Computed values

In the lab, TaCo3 (Pm-3m) shows a volume of 12.36 Å³/atom (diffraction). We ran r2SCAN meta-GGA on γ′-TaCo₃ and found that its average volume per atom is 12 Å^3/atom.

When Al4AsP3 (Pmm2) is calculated with HISS, the computed min. direct gap is 2.458 eV.

When GaAl₆N₃As₄ (R3m) is calculated with PET-MAD-S 1.6 (machine-learned potential), the bulk elastic modulus is 97 GPa.

When ordered PbGeS₀.₅Te₁.₅ (R3m) (+2.4% equibiaxial strain in (0001)) is calculated with HSE06 hybrid DFT, the computed min. direct gap is 1.173 eV, the strain-induced change in total energy is 7.688 meV atom⁻¹ and the average in-plane normal stress (+ tensile, − compressive) is 1.718 GPa.

We ran OFR2 on Ru₂RhAl₃ (Cmmm) and found that its computed bandgap energy is 0.0 eV.

When ZnCd2HgSe4 (Cm) is calculated with r²SCAN+SOC, the average volume per atom is 27 Å^3/atom.

We ran TASK on YNi₂B₂C (I4/mmm) ((100) in-plane biaxial strain of +2.4%, no out-of-plane cell relaxation) and found that its average DOS within approximately ±0.2 eV of the Fermi level is 0.507 states/eV per atom.

When Rb₂TaMnF₆ (Fm3̄m) is calculated with GGA-PBEsol, the computed bandgap energy is 0.0 eV.

When ZrSn₂S₂Se₄ (P3m1) is calculated with rVV10, the computed min. direct gap is 0.626 eV.

We ran optB88-vdW on ordered Mg₀.₂₅Hg₀.₇₅S₀.₅Te₀.₅ (R3m) (+2% equibiaxial strain in (0001)) (remark: without LO-TO splitting) and found that its highest Γ-point phonon frequency is 268 cm^-1.

When 2H beta-CuCNS (+0.5% equibiaxial strain in (101̄0)) is calculated with MACE-MPA-0 (machine-learned potential), the strain-induced change in total energy is 0.315 meV atom⁻¹ and the average in-plane normal stress (+ tensile, − compressive) is 0.569 GPa.

When CsYCdI₆ (P312) is calculated with r2SCAN meta-GGA (remark: doubtful), the hole effective mass (harmonic mean over directions) is 1.838 m_e.

In the lab, SrO (Fm-3m) shows an electronic permittivity of 3.2 (rock-salt) and a refractive index of 1.87 (at 589.3 nm, 293 K). When rock-salt SrO (Fm3̄m) is calculated with r²SCAN+D3(BJ), the relative permittivity εr (electronic contribution, averaged over directions) is 3.522, the mean long-wavelength refractive index is 1.877 and the signed birefringence (nε − nω) is 0.000.

When ordered Cd₀.₂₅Hg₀.₂₅Zn₀.₅Se (P4̄2m) is calculated with HSE06 hybrid DFT, the computed bandgap energy is 1.3 eV.

In the lab, unstrained MoO3 (Pnma) shows a static permittivity of 18 (298 K, at 1-40 kHz). When β′-MoO3 (P21/c) (+4.5% shear strain between [010] and [001]) is calculated with GGA-PBEsol, the static εr is 182.

We ran PBE0 on In₆WO₁₂ (R3̄) (ε_[0001] = -3.6%, uniaxial) and found that its computed bandgap energy is 4.6 eV.